Computed values

B2NP (P-4m2), pressurized to 8 GPa
functional: r2SCAN
average volume per atom: 8 A^3/atom

Ta5Ru (Cmmm), uniaxially strained by +1.5% along [100]
functional: HISS
average volume per atom: 17 A^3/atom

Li2CoSnS4 (I-42m)
functional: r2SCAN
average volume per atom: 21 A^3/atom
measured: Li2CoSnS4 (Pc): volume = 21.15 Å³/atom (296 K, diffraction)

Ga3AlP4 (P-4m2), -0.75% biaxial strain in the (001) plane
functional: r2SCAN
average volume per atom: 20 A^3/atom